How well do first-principles methods describe Li3Zn2SbO6 (C2/m)?

Debye temperature
- expt.: 515 K (polycrystal, calorimetric, relaxation calorimetry)
- calculated, r²SCAN: 527 K